DFT results

[r²SCAN] intermetallic TbMn6Sn6 (space group P6/mmm, No. 191): cell volume per atom = 19.7 Å³/atom [experiment: volume = 18.38 Å³/atom (diffraction)]
[r2SCAN+rVV10 shifted to the HSE06 gap] GaSiAsS (space group P3m1, No. 156): n_∞ = 2.81, high-frequency dielectric constant ε_∞ = 7.89, n(589 nm) = 3.08, long-wavelength Δn = 0.190, double refraction for 589 nm light = 0.127, energy at which direct absorption first reaches 1 per micrometre = 2.44 eV
[r2SCAN+U] barium ytterbium cobalt oxide BaYbCo4O7 (space group Cc, No. 9): electron effective mass = 30.00 m_0
[HSE06] FrCuUS3 (space group Cmcm): computed band gap E_g = 2.18 eV
[r²SCAN] intermetallic HfTi5 (space group Immm, No. 71): interband contribution to ε_2 at 0.5 eV = 38, interband contribution to ε_2 at 0.75 eV = 65, interband contribution to ε_2 at 1 eV = 48, interband contribution to ε_2 at 1.25 eV = 30, interband contribution to ε_2 at 1.5 eV = 25, interband contribution to ε_2 at 2 eV = 28
[HSE06] KCe2N3 (space group P63/mmc): computed band gap E_g = 2.47 eV
[r²SCAN] intermetallic CaAgAl2 (space group R-3m, No. 166): bulk modulus B_0 = 70 GPa
[r2SCAN+U] CaNi(SeO4)2 (space group R-3): magnetization M = 0.17 μ_B/atom
[r²SCAN] intermetallic MnPt14Cu (space group P4/mmm, No. 123): computed band gap in the presence of spin-orbit coupling = 0.00 eV
[r2SCAN + SOC] bismuth titanium tantalum oxide BiTiTaO6 (space group P-31c, No. 163): r2SCAN-calculated gap including spin-orbit effects = 1.85 eV
[r²SCAN] intermetallic Ba6Ag5Au (space group Cmmm, No. 65): intraband plasma frequency = 4.38 eV, v_F,rms = 5.20 ×10⁵ m/s, resistivity–mean free path product (ρλ) = 14.1 ×10⁻¹⁶ Ω m², smallest principal plasma frequency = 4.30 eV, maximum plasma frequency = 4.47 eV, resistivity–mean free path product along the best axis = 13.6 ×10⁻¹⁶ Ω m²
[r²SCAN] intermetallic Sc2CuAg (space group Fm-3m, No. 225): interband ε_2 averaged over 800–2500 nm = 18
[r²SCAN] lanthanum gold germanide La3Au4Ge2 (space group C2/m, No. 12): number of 4s electrons per germanium atom in filled states = 1.5, occupied Ge 4s band center relative to the Fermi level = -8.48 eV, number of 4p electrons per germanium atom in filled states = 3.2, occupied Ge 4p band center relative to the Fermi level = -2.30 eV
[r²SCAN] intermetallic SrCu3Au2 (space group P6/mmm, No. 191): N(E_F) = 0.37 per eV per atom
[r²SCAN] strontium silver zinc silicide Sr2AgZn4Si3 (space group P-4m2, No. 115): unscreened Drude plasma energy = 4.32 eV, smallest eigenvalue of the unscreened plasma frequency tensor = 2.78 eV, first (lowest) plasmon energy = 13.00 eV, fraction of incident sunlight absorbed by an opaque specimen = 48 %, visible light transmittance of a 10 nm film = 24 %, hyperbolic spectral bandwidth Δ(ħω) = 0.20 eV
[r²SCAN] tantalum iron boride Ta2Fe6B (space group I4/mmm, No. 139): V_zz at the Ta nucleus = -0.76 ×10²¹ V/m², η_Q(Ta) = 0.00, magnitude of e²qQ/h at the Ta site = 58.1 MHz, Ta NQR frequency ν_NQR (highest line) = 12.5 MHz, V_zz at the B nucleus = 0.15 ×10²¹ V/m², η_Q(B) = 0.00